1. β-AuTi₃ (space group Pm3̄n, #223), point defect Nb_{Au}, 1 in every 8 substituted: LDA density of states within about 0.4 eV of the Fermi energy 1.268 states/eV per atom
2. Ga6Al2P4SbAs3 (space group Cm): HSE06 computed bandgap 1.30 eV
3. Pt₄S₂Se₅Te (space group P3m1, #156), point defect V_{Pt}⁰ (site 3 of 4), 36-atom supercell: HSE06+D3(BJ) density of states within about 0.4 eV of the Fermi energy 0.246 states/eV per atom
4. Zn₂Cd₅S₆Se (space group R3m, #160), point defect Cd_{Zn}⁰ (next to 4 S), 42-atom cell, μ_i = μ_i(pure element): PBEsol formation energy E_f 0.10 eV
5. CdO (space group Fm-3m): LDA+SOC density of states within about 0.4 eV of the Fermi energy 0.304 states/eV per atom
6. AlGa₃P₂Sb₂ (space group P3m1, #156), (112̄0) face, 10.2 Å slab: PET-OMAD-S (machine-learned potential) surface energy 0.47 J m⁻²
7. ZnRh₂Y₂ (space group C2/c, #15), (0 1 0) face, 5.3 Å slab: PBEsol density of states within about 0.2 eV of the Fermi energy 0.636 states/eV per atom
8. Sn₅AlMn₆Zr (space group P6̄m2, #187): PET-OMat-S (machine-learned potential) ΔE_f -0.15 eV per atom
9. Co₇Nb₂, (001)-cut slab, with a thickness of about 12 Å: HSE12s density of states within about 0.2 eV of the Fermi energy 0.332 states/eV per atom, spin polarization ratio near the Fermi energy 30.05 %, maximum site-projected spin moment 2.229 μ_B
10. TiPt7 (space group I4/mmm): r²SCAN+SOC computed bandgap 0.00 eV
11. InPt₉Ta₂ (space group P4/mmm, #123), point defect Zr_{Ta}, 1 in every 4 substituted: r2SCAN density of states within about 0.4 eV of the Fermi energy 0.459 states/eV per atom
12. Pd₂Ru₆Cr (space group Immm, #71): PBEsol mean atomic volume 13.4 Å³/atom
13. Ni₁₁CoFe₄ (space group P4/mmm, #123): optB88-vdW (remark: doubtful: it includes the strain energy of another functional's geometry) ΔE_f -0.06 eV per atom
14. Ga₂Rh₂ZrHfMg₂ (space group P4̄m2, #115): r2SCAN crystal density 8.192 g cm⁻³, mean nearest-neighbour (NN) spacing 2.782 Å, mean interatomic distance between hafnium and its 8 nearest neighbouring atoms 2.774 Å, mean interatomic distance between zirconium and its 8 nearest neighbouring atoms 2.817 Å
15. alpha-vanadium pentoxide (space group Pmmn, #59), (1 0 0) face, 8.8 Å slab: HISS computed minimum direct band gap 3.859 eV [expt.: bulk V2O5 (Pmmn): smallest direct gap 2.3 eV (powder, diffuse reflectance)]
16. MgB (space group R-3m), neutral B vacancy, 52-atom cell: r2SCAN average displacement of first-nearest-neighbor atoms away from the defect site 0.231 Å, maximum atomic displacement in the host lattice 0.231 Å
17. Hg₅CdSTe₅ (space group Cm, #8): r2SCAN unit-cell edge length a 15.16 Å, cell parameter along the b axis 4.583 Å, c lattice constant 12.85 Å
18. Sc2ZrCo3 (space group P4/mmm), Ta substituting for Sc, 1 in 8: PBEsol+DMFT long-time d-shell moment in the paramagnet (maximum over sites) 0.427 μ_B, largest instantaneous d-electron local moment 1.483 μ_B
19. Ti₂ZrHf₅N₄ (space group P1, #1), point defect B_{N} (next to 3 Hf, 2 Ti and 1 Zr), 1 in every 12 substituted: r²SCAN+D3(BJ) substitution energy E_sub 2.73 eV
20. Ga₂SSe₂ (space group Cm, #8), (0 1 0) face, 7.5 Å slab: PBEsol EA 4.10 eV
21. SnGe₆ (space group P1̄, #2), point defect V_{Ge}⁰ (site 4 of 6), 28-atom supercell: PBEsol maximum atomic displacement in the host lattice 2.051 Å
22. CoPt₃Fe₄ (space group P1̄, #2): r2SCAN unit-cell edge length a 3.925 Å, cell parameter along the b axis 4.503 Å, c lattice constant 7.014 Å, crystal density 13.47 g cm⁻³, mean nearest-neighbour (NN) spacing 2.535 Å, mean interatomic distance between cobalt and its 12 nearest neighbouring atoms 2.628 Å
23. HgCdTe₂ (space group P2₁/c, #14), 2D slab, 1-layer: HSE12 computed bandgap 2.29 eV
24. Ga2PSb (space group P3m1), Sn substituting for Sb (site 2 of 2), 1 in 8: r2SCAN (remark: doubtful) substitution energy E_sub 0.63 eV